DFT results

formula  space group  system  functional  result  experimental value
cubic Pt7Ga  Fm-3m  -  PBEsol  density ρ 20.04 g/cm³; average nearest-neighbor distance ⟨d_NN⟩ 2.760 Å; unit-cell edge length a 7.807 Å; average of the 12 shortest interatomic distances from the Ga site 2.760 Å  -
tetragonal GaInAsSb  I-4m2  -  PBE  density ρ 5.314 g/cm³; average nearest-neighbor distance ⟨d_NN⟩ 2.619 Å; unit-cell edge length a 8.750 Å; c lattice constant 12.45 Å  -
monoclinic AsPN2I4  Cm  -  PBE+D3(BJ)  density ρ 3.908 g/cm³; average nearest-neighbor distance ⟨d_NN⟩ 2.086 Å; unit-cell edge length a 7.890 Å; length of lattice vector b 14.17 Å; c lattice constant 4.876 Å; angle β between the conventional lattice vectors a and c 90.56 °  -
rhombohedral ReSeTe  R3m  -  PBE+D3(BJ)  density ρ 10.21 g/cm³; average nearest-neighbor distance ⟨d_NN⟩ 2.581 Å; unit-cell edge length a 3.300 Å; c lattice constant 20.32 Å; average of the 6 shortest interatomic distances from the Re site 2.623 Å  -
rhombohedral GeSe  -  -  PBEsol  density ρ 5.780 g/cm³; average nearest-neighbor distance ⟨d_NN⟩ 2.665 Å; unit-cell edge length a 3.915 Å; c lattice constant 9.842 Å; average of the 6 shortest interatomic distances from the Se site 2.799 Å  c = 10.01 Å (powder XRD); GeSe (Pnma): density 5.6 g/cm³
GaAlP2  Cm  -  PBEsol  density ρ 3.247 g/cm³; average nearest-neighbor distance ⟨d_NN⟩ 2.358 Å; unit-cell edge length a 14.30 Å; length of lattice vector b 3.849 Å; c lattice constant 6.659 Å; angle β between the conventional lattice vectors a and c 117.7 °  -
C15 Co2Hf  Fd-3m  +2% uniaxial strain along [001]  PBE  density ρ 11.93 g/cm³; average nearest-neighbor distance ⟨d_NN⟩ 2.564 Å; minimum first-shell distance around Hf 2.847 Å; maximum distance from Hf to its first-shell neighbors 2.993 Å; ⟨ε_⊥⟩ -0.612 %  -
monoclinic Ti3ZrSi4  Pm  -  PBEsol  density ρ 4.722 g/cm³; average nearest-neighbor distance ⟨d_NN⟩ 2.498 Å; unit-cell edge length a 5.057 Å; length of lattice vector b 3.660 Å; c lattice constant 6.597 Å; angle β between the conventional lattice vectors a and c 90.66 °  -